DFT results

GaN (gallium nitride), Mg_Ga-As_N complex; HSE06 hybrid DFT (remark: As_N–Mg_Ga(+3) has rearranged away from the named sites; As_N–Mg_Ga can rearrange into a lower defect); metastable (2+/3+) triple donor level above the valence band: 0.58 eV; metastable (2+/3+) triple donor level below the conduction band: 2.62 eV
CuAu-ordered Ga₀.₅Al₀.₅N, Mg_Ga defect, growth conditions giving the lowest defect formation energy; r2SCAN with HSE06 band edges (remark: further charges may be stable); energy of defect formation with the Fermi level at the gap centre: 0.88 eV
brannerite-type ZnV2O6 (space group C2/m), interstitial H; r2SCAN with HSE06 band edges; zero-phonon energy for hole capture at a centre of charge 0: 2.43 eV; reorganisation energy λ for hole capture by a centre of charge 0: 0.67 eV; emission maximum assuming radiative hole capture by a center of charge 0: 1.76 eV; emission FWHM at 300 K for hole capture in charge state 0: 0.58 eV
Ca2Sb (space group I4/mmm), (103) surface, ending in Ca over Ca and Sb and, on the other side, ending in Ca over Sb; r2SCAN+rVV10; average surface formation energy: 0.91 J/m²; average tensile surface stress (τ11 + τ22)/2: 0.3 N/m
Ta₂CrB₂ (space group P4/mbm), (100) slab, outermost layer Cr, subsurface B; r2SCAN meta-GGA; WF: 3.80 eV
Zn2GeSiN4 (space group P21), O on N's site, site 2a at 0.06 0.34 0.9; HSE06 hybrid DFT; (0/1+) donor level above the valence band: 4.12 eV; donor ionization energy (0/1+): 0.04 eV
Fe3O4 (space group Imma); r2SCAN+U; V/N: 10.7 Å³ per atom [experimental value: Fe3O4 (Fd-3m): volume = 10.56 Å³/atom (diffraction)]
wurtzite ZnO (space group P63mc), N on O's site next to Sn on Zn's site; r2SCAN meta-GGA; association energy (N_O (q = -1) + Sn_Zn (q = +2) → (N_O-Sn_Zn) (q = +1), isolated defects minus complex): 1.80 eV
ScSiSe₃ (space group R-3), V_Se defect; DD-RSH-CAM (remark: further charges may be stable); (0/2+) transition level above the valence band: 1.20 eV; (0/2+) transition level below the conduction band: 1.17 eV
CuCoF₆ (space group P-1); r2SCAN+U; closest Cu–F contact distance: 1.88 angstrom; closest Co–F contact distance: 1.89 angstrom
CsAgO (space group I4/mmm), N on O's site; r2SCAN+rVV10 with HSE06 band edges; acceptor ionization energy (1-/0): 2.30 eV; (1-/0) acceptor level below the conduction band: 0.45 eV
AgOF (space group P-1), (001) slab, outermost layer half a layer of O, subsurface half a layer of O and Ag, from the bulk band edges; r2SCAN meta-GGA; ionisation energy: 5.48 eV
ordered In₀.₅Al₀.₅As (space group R3m), V_In defect; r2SCAN+rVV10 with HSE06 band edges (remark: further charges may be stable); (1+/3+) transition level above the valence band: 0.07 eV; (1+/3+) transition level below the conduction band: 1.32 eV; (2-/1+) transition level above the valence band: 0.51 eV; (2-/1+) transition level below the conduction band: 0.88 eV; (3-/2-) triple acceptor level above the valence band: 0.80 eV; (3-/2-) triple acceptor level below the conduction band: 0.58 eV
ε-tantalum nitride (space group P-62m), dilute Mn solute; r2SCAN meta-GGA (remark: it replaces Ta); enthalpy of solution at saturation: 0.44 eV; solute relaxation volume: -1.5 Å³ per solute atom; magnetic moment m of the solute: 3.3 μ_B
Ba (space group Im-3m), (100) surface, ending in half a plane of Ba over Ba; r2SCAN meta-GGA; surface relaxation Δz of the outer Ba atoms (relative to the slab center, outward positive): 0.00 angstrom
Rb₂Mn₃O₄ (space group C2/c), (010) slab, outermost layer 2 Rb (out of Rb₂Mn₂O₂), subsurface 2 O, Mn₂O₂ (out of Rb₂Mn₂O₂) and Mn, from the bulk band edges; HSE06 hybrid DFT (remark: The ionisation energy lies outside the usual range, so it may be wrong); electron affinity (EA): -0.37 eV
Sr₃MgGe₂ (space group Ibam), (011) slab, outermost layer Ge, subsurface Sr; r2SCAN meta-GGA; surface relaxation Δz of the outer Ge atoms (relative to the slab center, outward positive): -0.35 angstrom
chalcopyrite GaAs₀.₅P₀.₅, neutral V_As defect, As-rich conditions; r2SCAN meta-GGA; formation enthalpy: 3.97 eV
MgZn₂N₂ (space group P-3m1), (01-11) slab, outermost layer N, subsurface MgZn₂, from the bulk band edges; HSE06 hybrid DFT; electron affinity (EA): 1.89 eV
Si (silicon), Zn_Si-Pt_Si complex; HSE06 hybrid DFT; association energy (EF at the VBM, isolated defects minus complex): 1.53 eV; association energy (EF at midgap, isolated defects minus complex): 1.71 eV; association energy (EF at the CBM, isolated defects minus complex): 0.53 eV; association energy (neutral pair from neutral constituents, isolated defects minus complex): 1.96 eV
La₂Zn₂O₅ (space group Pnma), (100) slab, outermost layer 2 O, subsurface O, from the bulk band edges; HSE06 hybrid DFT; electron affinity (EA): 1.78 eV
Zr3Au2Al (space group Fd-3m), (100) surface, ending in half a plane of Zr over 2 Au and, on the other side, ending in half a plane of Zr over 4 Zr; r2SCAN meta-GGA; average surface formation energy: 1.85 J/m²; average tensile surface stress (τ11 + τ22)/2: 1.6 N/m
Bi2Te3 (space group C2/m); r2SCAN+rVV10 with HSE06 band edges; n-type doping limit (E_CBM − EF): -0.09 eV
Ag₂HgSnTe₃S (space group Cm), V_Te defect, Wyckoff position 2a at (0.64, 0, 0.19), chemical potentials most favourable to the defect; r2SCAN+rVV10 with HSE06 band edges (remark: further charges may be stable); energy of defect formation with the Fermi level at the gap centre: 1.32 eV
BeGeN₂ (space group I-42d), V_Be defect; r2SCAN with HSE06 band edges; N_unpaired (q = +3): 1; N_unpaired (q = +2): 0.00; N_unpaired (q = +1): 3; N_unpaired (q = 0): 2; N_unpaired (q = -1): 1; N_unpaired (q = -2): 0.00
delta-chromium, (111) slab, outermost layer 3 Cr, subsurface Cr; r2SCAN meta-GGA; WF: 4.16 eV [experimental value: Cr (Im-3m): work function = 4.4 eV (photoelectric)]
BaZn₂Si₂O₇ (space group Cmcm), Li_Zn defect; r2SCAN with HSE06 band edges (remark: further charges may be stable); N_unpaired (q = 0): 1; N_unpaired (q = -1): 0.00
BiBO₃ (bismuth orthoborate) (space group P2₁/c), V_Bi defect, growth conditions giving the lowest defect formation energy; r2SCAN with HSE06 band edges; energy of defect formation with the Fermi level at the gap centre: 1.06 eV
Ti0.5V0.5Au4 (space group I4/m), random alloy; r2SCAN meta-GGA; mean Ti–Au NN distance: 2.87 angstrom; mean V–Au NN distance: 2.87 angstrom
Hg₂P₂Se₆ (space group C2/c), O_Se defect, at (0.21, 0.11, 0.16), Wyckoff 8f, defect E_form minimized over allowed chemical potentials; r2SCAN+rVV10 with HSE06 band edges; energy of defect formation with the Fermi level at the gap centre: 0.70 eV
Co₂(TeO₃)F₂ (space group Pnma), (010) slab, outermost layer half a layer of TeO, subsurface O; r2SCAN+U; surface energy per unit area: 0.74 J/m²
BaSi₆N₈ (space group Imm2), C_N defect, defect at 4d (0, 0.32, 0.14), synthesis conditions under which it forms most readily; r2SCAN with HSE06 band edges; E_form at the VBM (q = +1): 1.37 eV; E_form at the VBM (q = 0): 1.83 eV; E_form at the VBM (q = -1): 3.57 eV